Compound, Space group, Case, Theory, Remark, Result, measured
TlGeAsO6, No. 149, -, r2SCAN+rVV10, -, density ρ 7.53 g/cm3; energy relative to competing phases -22 meV/atom; cohesive energy per atom 4.37 eV per atom, -
LiAl5Sb4Te2, C2, (20-1) surface, DFT (r2SCAN), -, surface energy σ 0.5 J/m², -
CsTaMoSe2S2, Pmm2, -, r2SCAN+rVV10, -, mean atomic volume 25 Å³/atom, -
scheelite-type lutetium orthovanadate, -, -, r2SCAN+U, -, mean atomic volume 11 Å³/atom, "LuVO4 (I41/amd): volume 12.80 Å³/atom (298 K, diffraction)"
As2Se3, Pna21, -, r2SCAN+D4, -, shear modulus 7 GPa; E-modulus 18 GPa, "As2Se3 (amorphous): shear modulus 7 GPa (solid-like (unrelaxed) modulus of the glass); As2Se3 (amorphous, glass): Young's modulus 18.3 GPa"
TaWCN, No. 174, -, DFT (r2SCAN), -, density ρ 14.39 g/cm3; energy relative to competing phases 200 meV/atom; cohesive energy per atom 7.65 eV per atom; electronic density of states at the Fermi level N(E_F) 0.14 per eV per atom, -
Pb2Pa2O7, No. 227, -, DFT (r2SCAN), -, shear modulus 49 GPa; E-modulus 130 GPa, -
Be4TeSe3, Pmn21, -, hybrid DFT (HSE06), -, mean atomic volume 18 Å³/atom, -
Rh5Bi8, C2/m, (110) surface, DFT (r2SCAN), "on (110), next to Rh", r2SCAN activation energy for CH4 dissociation from the gas phase 1.4 eV; final-state energy for CH4 dissociation onto adjacent sites (r2SCAN) 1.29 eV; E_TS for CH4 dissociation in r2SCAN 1.40 eV, -
Mg3Pd13Si2, No. 123, hydrogen at an interstitial site, DFT-PBEsol, -, H binding energy (one added atom) 0.75 eV; volume change on inserting one H atom 2.5 Å^3; M_tot(host cell + one H atom) − M_tot(host cell) 0.00 μB, -
Rb2ThO3(103) surface, No. 71, -, r2SCAN+rVV10, perhaps lowered by a distortion, surface energy σ 0.3 J/m², -
Ge3Ir2Te3, No. 148, -, DFT (r2SCAN), -, formation enthalpy -0.4 eV per atom, -
Cs3BO3, R-3c, (0001) surface, "G0W0@r2SCAN, with the vacuum from r2SCAN", -, G0W0 ionization potential of the most stable surface 2.81 eV; G0W0 electron affinity -0.94 eV, -
AlZr4N3, No. 194, -, DFT (r2SCAN), -, density ρ 6.34 g/cm3; energy relative to competing phases 22 meV/atom; cohesive energy per atom 6.67 eV per atom; electronic density of states at the Fermi level N(E_F) 0.24 per eV per atom, -
Na2Zr9O6N6(001) surface, No. 12, -, the study of adsorption in HSE06+D4 (starting from r2SCAN's structures), -, energy of adsorption of CO from the D4-corrected HSE06 hybrid functional -0.39 eV, -
Hf3ZrC4, Pm-3m, -, DFT-PBEsol, -, shear modulus 186 GPa; E-modulus 445 GPa, -